DFT results

| Formula | Space group | System | Method | Remark | Result | expt. |
|---|---|---|---|---|---|---|
| orthorhombic GaOF | Pnma, orthorhombic | ion: Cu, by: interstitial, directions: 1 | HSE06 (on a learned potential's structures, which DFT didn't relax again where its forces were small, with any size correction from that potential's own relaxations, and in HSE06's lattice) | - | migration barrier for interstitial Cu along the easiest path, by HSE06 0.12 eV | - |
| triclinic La4AgO7 | P-1, triclinic | - | HSE06 | - | calculated band gap 1.56 eV | - |
| trigonal Mg3ZrCu8 | P3m1, trigonal | (0001) slab, slab: large | RPBE | - | adsorption energy of Cl by RPBE -1.48 eV; adsorption energy of OH by RPBE -1.00 eV; adsorption energy of Cl less that of OH by RPBE -0.486 eV | - |
| orthorhombic YIrSi | Pnma, orthorhombic | (101) slab | r²SCAN | - | surface energy 1.31 J/m² | - |
| tetragonal hafnium silicate | I4_1/amd, tetragonal | - | r²SCAN | - | elongation of the equilibrium shape 1.42; flatness of the equilibrium shape 1; share of the equilibrium shape on its main form of face 53 %; mean surface energy of the equilibrium shape 1.41 J/m²; formation energy of a 5 nm particle -3.324 eV per atom; sphericity of the equilibrium shape 0.897 | - |
| CaCu3O4 | Pm-3n | ion: O, by: vacancy, directions: 1 | a search for hops corrected in HSE06 (with a learned potential, which alone relaxed some or all structures) | here with no correction for the supercell's size | migration barrier for O by vacancies along the easiest path, by HSE06 0.45 eV | - |
| Y2AuTe | Cmcm | - | r2SCAN+rVV10 | - | formation energy -1.25 eV per atom | - |
| HgZn3Te4 | Pmn21 | (210) surface | r2SCAN+rVV10 | - | surface energy 0.34 J/m² | - |
| tetragonal Ta8Al | I4/mmm, tetragonal | - | PBEsol | - | net magnetic moment 0.00 μB per atom | - |
| ZrNb2C3 | P-3m1 | - | r²SCAN | - | formation energy -0.78 eV per atom | - |
| monoclinic barium metasilicate | P2_1/c, monoclinic | - | r²SCAN | - | formation energy -3.22 eV per atom | BaSiO3 (P212121): formation enthalpy = -1623.6 kJ/mol (298 K) |
| Na2SrMnV2O8 | P21/c | interstitial B | r2SCAN+U | with the framework broken | binding energy of one added B atom -0.46 eV | - |
| realgar (tetraarsenic tetrasulfide) | - | - | HSE06 | - | calculated band gap 2.26 eV | band gap = 2.4 eV (single crystal, photoconductivity threshold) |
| wurtzite-stannite Cu2CdSiSe4 | - | temperature: 300 | Boltzmann equation in r2SCAN+rVV10 | - | mean lattice thermal conductivity at 300 K by the Boltzmann equation in r2SCAN 2.78 W/(m K); lattice thermal conductivity in its worst direction at 300 K by the Boltzmann equation in r2SCAN 2.16 W/(m K); ratio of the best direction's lattice thermal conductivity to the worst's at 300 K by the Boltzmann equation in r2SCAN 1.47; mean width of the phonons, as a share of their frequency, at 300 K by the Boltzmann equation in r2SCAN 3.16 %; share of the lattice thermal conductivity that is tunnelling between modes at 300 K by the Boltzmann equation in r2SCAN 4.30 % | - |
| monoclinic LuTiTaO6 | P2_1/c, monoclinic | neutral vacant oxygen site | r²SCAN | - | change of the net moment by a vacancy 0.00 μB | - |
| pyrite-type platinum dibismuthide | Pa-3, cubic | (110) slab | r²SCAN | - | surface energy 0.70 J/m² | - |